Computed values

crystal  symmetry  system  theory  remark  result  lab value
lithium vanadium nitride LiVN2  Pna21  -  hybrid DFT (HSE06)  -  net spin moment 0.00 μB/atom  -
CaRu4P4  Cmmm  -  r²SCAN+rVV10  -  theoretical density 6.26 g/cm³; energy above the convex hull of competing phases 87 meV/atom; cohesive energy of the solid 5.56 eV per atom; total DOS at the Fermi energy 0.48 per eV per atom  -
Cr2O5  C2/c  -  DFT (r2SCAN)  -  maximum atomic magnetic moment μ_max 1.04 μ_B; μ0M 0.35 T; spin polarization ratio at the Fermi energy (absolute value) 100 %; energy of the lowest non-ferromagnetic order relative to the ferromagnetic state 32.5 meV per magnetic atom  -
SmMnCoSiC  Amm2  -  DFT (r2SCAN)  4f moments left out  maximum atomic magnetic moment μ_max 2.10 μ_B; μ0M 0.00 T; spin polarization ratio at the Fermi energy (absolute value) 0.0 %; energy of the lowest non-ferromagnetic order relative to the ferromagnetic state -9 meV per magnetic atom  -
potassium vanadium fluoride KV2F6  P4/mmm  -  DFT-PBEsol  -  E_form -2.75 eV per atom  -
Be2HBO3F2  P1  -  hybrid DFT (HSE06)  -  computed direct band gap 8.07 eV; theoretical density 2.07 g/cm³; energy above the convex hull of competing phases 48 meV/atom  -
NbRh3B  Pm-3m  (110) surface  DFT (r2SCAN)  perhaps lowered by a distortion  γ_surf 1.48 J/m²  -
Sr2Rh3Pb intermetallic  R-3m  -  DFT (r2SCAN)  -  volume 21.1 Å^3/atom  -
lithium dititanate  Imma  without spin polarization  DFT (r2SCAN)  -  E_form -2.92 eV per atom  -
iron orthoniobate  C2/m  -  DFT-PBE  -  maximum atomic magnetic moment μ_max 3.59 μ_B; μ0M 0.00 T; energy of the lowest non-ferromagnetic order relative to the ferromagnetic state -201 meV per magnetic atom  -
lithium titanium phosphide Li5TiP3  Imm2  -  DFT (r2SCAN)  -  net spin moment 0.00 μB/atom  -
calcium copper oxide CaCuO2  P4/mmm  -  DFT (r2SCAN)  -  volume 11.7 Å^3/atom  -
lithium scandium telluride LiScTe2  I-42d  -  r²SCAN+rVV10  -  volume 33.3 Å^3/atom  -
Mg2Mn2NiAs3  P63/mmc  -  DFT (r2SCAN)  -  maximum atomic magnetic moment μ_max 3.89 μ_B; μ0M 0.00 T; spin polarization ratio at the Fermi energy (absolute value) 0.0 %; energy of the lowest non-ferromagnetic order relative to the ferromagnetic state -304 meV per magnetic atom  -
LaScAl2 intermetallic  P4/mmm  -  DFT (r2SCAN)  -  theoretical density 4.24 g/cm³; energy above the convex hull of competing phases 51 meV/atom; cohesive energy of the solid 4.21 eV per atom; total DOS at the Fermi energy 0.49 per eV per atom  -
titanium nickel silicide Ti6Ni16Si7  Fm-3m  -  DFT (r2SCAN)  -  theoretical density 6.94 g/cm³; energy above the convex hull of competing phases -72 meV/atom; cohesive energy of the solid 5.39 eV per atom; total DOS at the Fermi energy 0.58 per eV per atom  -
MgSiO2(OH)2  Pm  -  r²SCAN0  -  computed band-gap energy 8.51 eV  -
Mg2AgAu4Pb intermetallic  P63/mmc  -  DFT (r2SCAN)  -  net spin moment 0.00 μB/atom  -
IrSiS  P21/c  -  r²SCAN+rVV10  -  wavenumber of the strongest IR band 378 cm^-1; maximum IR mode intensity 381 km/mol per formula unit; ΣI_IR/V (all modes) 27.87 km/mol per Å³; ratio of strongest-line to total infrared intensity (I_max/I_tot) 29 %; highest zone-centre vibrational wavenumber excluding the longitudinal-optical (LO) shift 530 cm^-1  -
BaB2O3F2  P31m  gap: HSE06, wavelength: 589, thickness: 500  r²SCAN with independent particles and HSE06's gap, at 589 nm  -  refractive index n at 589 nm (below the direct band gap) 1.64; optical birefringence at λ = 589 nm (provided ħω is below the direct bandgap) 0.010  -
magnesium manganese tantalum oxide Mg2Mn2Ta2O9  P-3c1  -  r²SCAN+U  -  theoretical density 6.51 g/cm³; energy above the convex hull of competing phases -2 meV/atom  -
cobalt iron vanadium oxide CoFeVO4  Imma  -  r²SCAN+U  -  net spin moment 0.00 μB/atom  -
TlPbXeF3  P4/nmm  -  r²SCAN+rVV10  -  E_form -1.93 eV per atom  -
BaAu2 intermetallic  P6/mmm  -  DFT-PBE  -  volume 29.1 Å^3/atom  volume = 27.44 Å³/atom (diffraction)
cesium cobalt chromium sulfide Cs2CoCrS4  C2  -  DFT (r2SCAN)  -  net spin moment 0.00 μB/atom  -
barium strontium lead oxide Ba2SrPb2O7  Cmc21  -  DFT (r2SCAN)  -  theoretical density 7.42 g/cm³; cohesive energy of the solid 4.70 eV per atom  -
strontium rhodium hydride SrRh2H7  Fd-3m  -  DFT (r2SCAN)  -  net spin moment 0.00 μB/atom  -
sodium iron chloride Na2FeCl4  Pbam  -  DFT (r2SCAN)  -  theoretical density 2.65 g/cm³; energy above the convex hull of competing phases 4 meV/atom; cohesive energy of the solid 3.38 eV per atom  -
GdV(BO3)2  R-3  -  DFT (r2SCAN)  -  volume 10.6 Å^3/atom  -
lithium manganese tungsten chloride LiMnWCl6  P312  -  r²SCAN+U  -  computed direct band gap 3.47 eV  -
rubidium potassium sodium antimonide RbKNaSb  P-3m1  -  HSEsol  -  computed direct band gap 0.90 eV; theoretical density 2.92 g/cm³; energy above the convex hull of competing phases 0 meV/atom  -
thorium triselenide  Pnma  -  DFT (r2SCAN)  -  theoretical density 6.42 g/cm³; cohesive energy of the solid 4.97 eV per atom  ThSe3 (ZrSe3 type, P21/m): density = 6.69 g/cm³ (directly measured, not X-ray)